Calculated properties

We ran HSE06 on O1 Se1 Ti1 [P3₁] (cell parameters taken from GeSeO) and found that its calculated direct gap Eg,dir is 2.263 eV and its mh* (harmonic average over directions) is 0.990 m0. We ran HSE12s on C₁₀H₇N₃ [P-1] ((010) biaxial strain, ε∥ = +2.4%, ε⊥ = 0) and found that its calculated direct gap Eg,dir is 3.151 eV. When PbTi2SnO6 [Amm2] (-1.5% uniaxial strain along [100]) is calculated with HSE06, the calculated direct gap Eg,dir is 2.635 eV, the strain energy is 1.145 meV per atom and the uniaxial stress (+ tensile, − compressive) is -1.846 GPa. When Mg1 N1 O1 Sc1 [Pbcm] (6 GPa) is calculated with LDA, the calculated direct gap Eg,dir is 1.415 eV. When La1 Lu2 Nb1 O7 [Cmcm] is calculated with EV93, the calculated direct gap Eg,dir is 3.103 eV. When C6H6INO [P21] (at 0.5 GPa) is calculated with RS-DDH, the calculated direct gap Eg,dir is 5.802 eV. We ran PBEsol on Cl6 K1 Rb1 Zr1 [I-4] and found that its calculated direct gap Eg,dir is 3.650 eV. We ran PBEsol on kyanite (Al2SiO5) [P-1] (-3.6% biaxial strain in the (100) plane) and found that its calculated direct gap Eg,dir is 6.065 eV. In the lab, unstrained Al2SiO5 (kyanite, P-1) shows a band gap of 9.4 eV (300 K, normal-incidence specular reflectance). When Ac1 As2 Li3 [P-3m1] is calculated with HSE06, the calculated direct gap Eg,dir is 1.482 eV and the mh* (harmonic average over directions) is 0.354 m0. We ran r2SCAN on Mg3HgS3Se [Amm2] (on the lattice of Cd3HgS3Se) and found that its calculated direct gap Eg,dir is 1.654 eV. When paratellurite (TeO₂) (uniaxial strain ∥ [001]: +1%) is calculated with HSE06, the calculated direct gap Eg,dir is 4.218 eV. When unstrained TeO2 (alpha-TeO2 (paratellurite), P41212) is measured, the smallest direct gap is 3.79 eV (powder, diffuse reflectance spectroscopy). We ran SOGGA11-X on Gd2S3-type Y2O3 [Pnma] and found that its calculated direct gap Eg,dir is 6.418 eV. As measured, Y2O3 (Ia-3) has a band gap of 5.6 eV (approximate).